DFT results

r2SCAN+U predicts that InVO4 (Cmcm) has a cell volume per atom of 14 Å³ per atom. In the lab, it shows a volume of 13.53 Å³/atom (diffraction).

r2SCAN+D4 predicts that the (01-14) face of Y2TaC2 (No. 164) has a surface energy σ of 1.8 J m-2.

DFT-PBEsol predicts that Pd6Zn7 (No. 71) has an electrical resistivity due to phonon scattering at 300 K along the least resistive direction of 3.89 μΩ-cm, a ratio of the largest to the smallest principal resistivity of 2.02, a phonon-limited electrical resistivity at 77 K from the Ziman formula of 1.04 μΩ-cm, a temperature coefficient of the phonon-limited resistivity at 300 K of 0.352 % per K, a τ_Drude(300 K) of 20.4 fs and a PBEsol plasma energy of 6.52 eV.

a learned potential, on a structure that the potential relaxed and DFT didn't gives FeBe3SiB (R3m) a volume of the MLFF-optimized structure without DFT optimization of 8.04 Å³ per atom, a formation energy from a machine-learning potential on its own relaxed structure without DFT relaxation of -0.075 eV atom⁻¹ and a MLIP energy above competing phases (MLIP-relaxed structure, no DFT relaxation) of 127 meV atom⁻¹.

HSEsol gives Ag2ZnO2 (I4/mmm) a calculated minimum vertical gap between the valence and conduction bands of 2.19 eV, a crystal density of 5.14 g/cc and an energy above the convex hull of competing phases of 92 meV atom⁻¹.

PBE0 gives LuSc3O6 (Ia-3) a calculated VBM–CBM gap of 6.3 eV.

r2SCAN, for the best-conducting or the mean polarisation gives Li3MgHf12N16 (No. 12) an energy ħω_pl of the lowest plasma resonance (highest-conductivity or mean polarisation) of 2.11 eV.

r2SCAN+D4 gives AlGeSe (R-3m) a K0 of 35 GPa.

hybrid DFT (HSE06) gives Cu2MgIn2S5 (No. 8) a magnetic moment per atom of 0.0 Bohr magnetons per atom.

DFT (r2SCAN) gives CaTi2NbIn2 (No. 123) a crystal density of 5.95 g/cc, an energy above the convex hull of competing phases of 31 meV atom⁻¹, a cohesive energy of 4.07 eV atom⁻¹ and a DOS at the Fermi level of 0.71 per eV per atom.

r2SCAN+rVV10 gives the (011) surface of CsYAgTe3 (Cmcm) a WF of 5.2 eV.

DFT (r2SCAN) predicts that Ti2O2N (Immm) has a polarised reflectance contrast ΔR at 555 nm of 34 points.

DFT (r2SCAN) gives KSnBi (No. 44) a magnetic moment per atom of 0.0 Bohr magnetons per atom.

r2SCAN+rVV10 gives Ag2MgSnTe4 (No. 82) (temperature: 300) a phonon thermal conductivity κph in the direction where it is highest, from the Boltzmann equation with r2SCAN at 300 K of 1.08 W/m·K, a r2SCAN-BTE orientationally averaged lattice thermal conductivity at 300 K in the isotopically pure limit of 1.06 W/m·K, a 4ph scattering rate Γ_4ph normalised by the total rate for heat-carrying modes at 300 K (BTE with r2SCAN force constants) of 30.8 %, a phonon mean free path at which the normalized cumulative κL reaches 0.5 (BTE with r2SCAN, T = 300 K) of 62.0 nm, a BTE-calculated LTC along the a axis at 300 K using r2SCAN of 1.04 W/m·K and a κ_lat,b (300 K, BTE, r2SCAN) of 1.04 W/m·K.

DFT (r2SCAN) gives the (10-10) face of beta-divanadium nitride (No. 162) a WF of 3.4 eV.

r2SCAN+rVV10 predicts that SiAsS (No. 2) has a magnetic moment per atom of 0.0 Bohr magnetons per atom.